We ran r²SCAN+D3(BJ) on Se (space group Cmme) (at 4.5 GPa) (remark: doubtful: the cell's symmetry or starting geometry may have kept it from a lower structure) and found that its average volume per atom is 22.2 Å³ per atom. Experiment gives Se (P21/c) at ambient pressure a volume of 30.13 Å³/atom (diffraction).

When Hg₂Li₂P₂Sr (space group R-3m, #166) is calculated with DFT-LDA, the average volume per atom is 19.3 Å³ per atom.

When rutile VO2 (space group P42/mnm) (-0.75% uniaxial strain along [110]) is calculated with r2SCAN meta-GGA, the average volume per atom is 9.7 Å³ per atom. As measured, unstrained VO2 (P42/mnm) has a volume of 9.77 Å³/atom (diffraction).

When CaGa₄Pd (space group Cmcm, #63) is calculated with r2SCAN meta-GGA, the average volume per atom is 18.4 Å³ per atom.

We ran HSE06 hybrid DFT on BeZn3Se4 (space group P-43m) (-1.5% uniaxial strain along [001]) and found that its average volume per atom is 21.4 Å³ per atom.

When F₆H₈N₂Ti (space group P-3m1, #164) is calculated with rev-vdW-DF2, the average volume per atom is 8.3 Å³ per atom. As measured, it has a volume of 8.39 Å³/atom (diffraction).

When ZnTe (space group P6422) (-1.2% biaxial strain in the (11-20) plane) is calculated with WC, the average volume per atom is 25.5 Å³ per atom. When unstrained ZnTe (F-43m) is measured, the volume is 28.22 Å³/atom (diffraction).

When F₆Rb₂Ru (space group P-3m1, #164) is calculated with DFT (PBEsol), the average volume per atom is 16.2 Å³ per atom.

We ran EAM (force field) on NiPt (space group Pmmn, #59) and found that its average volume per atom is 12.7 Å³ per atom.

When Co₅NiRu₂ (space group I4/mmm, #139) is calculated with DFT (PBEsol), the average volume per atom is 11.0 Å³ per atom.

When RaAgSF (space group P4/nmm) (+1.5% uniaxial strain along [001]) is calculated with r2SCAN meta-GGA, the average volume per atom is 22.5 Å³ per atom.

We ran DFT (PBEsol) on Na₃NiO₂ (space group P4₂/mnm, #136) (AFM stacking of FM (001) layers) and found that its average volume per atom is 15.3 Å³ per atom.

When AgAlInSc (space group Pmmm, #47) is calculated with PET-OMAD-S (machine-learned potential), the average volume per atom is 18.9 Å³ per atom.

We ran PET-OMat-S (machine-learned potential) on cobalt(III) selenide (space group P2₁/m, #11) (+1% axial strain in the [001] direction) and found that its average volume per atom is 17.5 Å³ per atom.

We ran r2SCAN meta-GGA on sodium dihydrogen phosphate (space group Fdd2, #43) and found that its average volume per atom is 9.7 Å³ per atom. When NaH2PO4 (P21/c) is measured, the volume is 11.51 Å³/atom (diffraction).

We ran vdW-DF2 on permingeatite (Cu₃SbSe₄) and found that its average volume per atom is 25.9 Å³ per atom. Experimentally, it has a volume of 22.59 Å³/atom (diffraction).

We ran rev-vdW-DF2 on Br₂HfS₂ (space group C2/m, #12) (+4.5% (001) biaxial strain) and found that its average volume per atom is 27.8 Å³ per atom.

When InPdPrPt (space group P6₃mc, #186) is calculated with DFT (PBEsol), the average volume per atom is 20.4 Å³ per atom.

When AlHfNiPd (space group F-43m, #216) is calculated with rSCAN, the average volume per atom is 15.1 Å³ per atom.

We ran MS-B86bl on MnFe2Si (space group Fm-3m) (+1.5% biaxial strain in the (001) plane) and found that its average volume per atom is 10.7 Å³ per atom. Experimentally, unstrained MnFe2Si (Fm-3m) has a volume of 10.92 Å³/atom (diffraction).

When MoCo5 (space group Cmmm) is calculated with DFT (PBEsol), the average volume per atom is 10.9 Å³ per atom.

When hcp Mn (space group P63/mmc) (at 10 GPa, started as hcp) is calculated with MEAM (force field), the average volume per atom is 11.7 Å³ per atom. In the lab, Mn (I-43m) at ambient pressure shows a volume of 12.20 Å³/atom (diffraction).

We ran r2SCAN meta-GGA on IrMo₄RhTaW (space group Pmm2, #25) and found that its average volume per atom is 15.6 Å³ per atom.

We ran DFT-LDA on C₂NZr₆ (space group P-31m, #162) and found that its average volume per atom is 16.1 Å³ per atom.

We ran DFT (PBEsol) on Cl₆CsV (space group C2/m, #12) and found that its average volume per atom is 29.5 Å³ per atom.

We ran r2SCAN meta-GGA on Ca₃Cu₂Hg₂P₄ (space group P-3m1, #164) and found that its average volume per atom is 20.3 Å³ per atom.

When NiSe₆Ta₂ (space group C2/m, #12) (pressurized to 1 GPa) is calculated with rVV10, the average volume per atom is 22.0 Å³ per atom.

We ran rVV10 on Re2SSeTe2 (space group P3m1) and found that its average volume per atom is 22.5 Å³ per atom.

We ran DFT (PBEsol) on TiPdSi2 (space group P4/mmm) (+2% biaxial strain in the (001) plane) and found that its average volume per atom is 14.1 Å³ per atom.

We ran PET-MAD-S 1.6 (machine-learned potential) on GaNiZr (space group P-62m, #189) and found that its average volume per atom is 15.6 Å³ per atom.

When Ni2SiGe (space group Fm-3m) (at 12 GPa) is calculated with MACE-MPA-0 (machine-learned potential), the average volume per atom is 11.4 Å³ per atom.

When EuFe₅ (space group P6/mmm, #191) is calculated with PET-OMat-S (machine-learned potential), the average volume per atom is 15.0 Å³ per atom.